crystal, symmetry, system, functional, result
ScPd5Sn, "P4/mmm, tetragonal", (112) facet, r²SCAN, WF 4.58 eV
BaCo, "R-3m, rhombohedral", -, r2SCAN+rVV10, magnetic moment 0.77 Bohr magnetons per atom
beta-HfF4, -, -, HSE06, calculated min. direct gap 7.90 eV
In2TeSe4, "C2/m, monoclinic", -, r2SCAN+rVV10, magnetic moment 0.00 Bohr magnetons per atom
rock-salt ZrC, Fm-3m, pH: 7, "a Pourbaix diagram (r2SCAN, with tabulated energies of ions and oxides)", "aqueous decomposition free energy ΔG_pbx at 0 V and pH 7 2.21 eV/atom; atomic fraction lost to dissolution or gas evolution at pH 7 and 0 V (excluding O and H) 50 %; volume of O-bearing solid corrosion products normalized to the volume of material consumed (pH 7, 0 V) 1.4"
Fe5Pd7, "P4/mmm, tetragonal", (113) facet, r²SCAN, WF 4.70 eV
K2Nb3F9, "C2/m, monoclinic", -, r2SCAN+rVV10, atomic volume 15.4 Å³/atom
Ag16ZnBe7Ge8S32, "I-4, tetragonal", -, r²SCAN, "average sound velocity v_m 2.44 km s⁻¹; highest acoustic velocity v_max over all propagation directions 5.07 km s⁻¹; slowest speed of sound in any crystal direction 1.78 km s⁻¹; Z_ac (polycrystalline) 21.1 MRayl; κ_min (Cahill, 300 K) 0.64 W m-1 K-1"
monoclinic SrBiO3, -, B_i, r²SCAN, binding energy for single-B insertion 3.67 eV; ΔV on adding one B atom 32.2 Å³; net cell magnetic moment change ΔM for one added B atom 0.99 μ_B
TeSeO4, Ima2, -, r2SCANh, magnetic moment 0.00 Bohr magnetons per atom
Nd4MgIr, "F-43m, cubic", (111) facet, r²SCAN, surface formation energy 0.95 J/m²
Bi2SbTe2S, "P-3m1, trigonal", -, r2SCAN+rVV10, atomic volume 31.9 Å³/atom